First-principles data

HgCdSTe (R3m), +2% biaxial (0001) strain at constant perpendicular cell length by rev-vdW-DF2 -> lowest optical phonon at the zone centre (negative if imaginary) 20.34 cm⁻¹
monoclinic MgWO₄, -0.75% uniaxial deformation along [100] by DFT (PBEsol) -> lowest optical phonon at the zone centre (negative if imaginary) 101.2 cm⁻¹, mean electronic relative permittivity 4.439, long-wavelength refractive index (mean over directions) 2.107 [experiment: unstrained MgWO4 (P2/c): refractive index = 2.2027 (at 633 nm, greatest principal value, prism coupler)]
GaB₄NP₄ (R3m) by MACE-MPA-0 (machine-learned potential) -> lowest optical phonon at the zone centre (negative if imaginary) 74.89 cm⁻¹
MgSn₄Te₅ (I4/m) by MACE-MPA-0 (machine-learned potential) -> lowest optical phonon at the zone centre (negative if imaginary) -37.85 cm⁻¹
MgZrZn (P4/nmm) by DFT (PBEsol) -> lowest optical phonon at the zone centre (negative if imaginary) 70.22 cm⁻¹
Ni₂FeCo (I4̄m2) by DFT (PBEsol) -> lowest optical phonon at the zone centre (negative if imaginary) 216.0 cm⁻¹
C24H22N2O4 (P-1), at 1.5 GPa by rVV10 -> lowest optical phonon at the zone centre (negative if imaginary) 41.20 cm⁻¹
Hf₆CoSe₂ (P6̄2m) by HSE06 hybrid DFT -> lowest optical phonon at the zone centre (negative if imaginary) 89.96 cm⁻¹
TaMoIr₂Co₄ (Cmmm) by PET-OMat-S (machine-learned potential) -> lowest optical phonon at the zone centre (negative if imaginary) 111.7 cm⁻¹
Ag₂FeGeSe₄ (Pmn2₁) by SevenNet-0 (machine-learned potential) (remark: not the ground state) -> lowest optical phonon at the zone centre (negative if imaginary) 30.67 cm⁻¹
In₃GaP₄ (Amm2), +0.75% (001) biaxial strain by PET-OMat-S (machine-learned potential) -> lowest optical phonon at the zone centre (negative if imaginary) 51.62 cm⁻¹
TiTaAl (P6₃/mmc) by DFT (PBEsol) -> lowest optical phonon at the zone centre (negative if imaginary) 117.5 cm⁻¹
Y₅ScIn₂O₂ (Amm2) by MACE-MPA-0 (machine-learned potential) -> lowest optical phonon at the zone centre (negative if imaginary) 53.67 cm⁻¹
Cd₅Mg₂Te₇ (R3m) by MACE-MPA-0 (machine-learned potential) -> lowest optical phonon at the zone centre (negative if imaginary) 15.58 cm⁻¹
Rh₃IrAl₄ (P4/mmm) by DFT (PBEsol) -> lowest optical phonon at the zone centre (negative if imaginary) 85.18 cm⁻¹
TaCoNi2Si5 (Imm2) by PET-OMat-S (machine-learned potential) -> lowest optical phonon at the zone centre (negative if imaginary) 86.32 cm⁻¹
ZnPdAg₃ (Cm) by PET-MAD-S 1.6 (machine-learned potential) -> lowest optical phonon at the zone centre (negative if imaginary) 75.95 cm⁻¹
MoSiC2 (P-4m2), at 2.5 GPa by DFT (PBEsol) -> lowest optical phonon at the zone centre (negative if imaginary) 192.3 cm⁻¹
trigonal Se, +3% uniaxial deformation along [112̄0] by r2SCAN+D3(BJ) -> lowest optical phonon at the zone centre (negative if imaginary) 104.8 cm⁻¹
Pb₂SBr₂ (R3̄m) by rev-vdW-DF2 -> lowest optical phonon at the zone centre (negative if imaginary) 39.96 cm⁻¹
MnCoNbSi₂ (I4̄m2) by DFT (PBEsol) (remark: not the ground state) -> lowest optical phonon at the zone centre (negative if imaginary) 144.8 cm⁻¹
Y₂ScAlN₄ (C2/m) by DFT (PBEsol) -> lowest optical phonon at the zone centre (negative if imaginary) 99.65 cm⁻¹
TaRhCu₂Ni₂ (Imm2) by HSE06 hybrid DFT -> lowest optical phonon at the zone centre (negative if imaginary) 80.47 cm⁻¹
beta-brass (CuZn) (Pm-3m), +1.5% biaxial strain in the (111) plane by DFT (PBEsol) -> lowest optical phonon at the zone centre (negative if imaginary) 194.1 cm⁻¹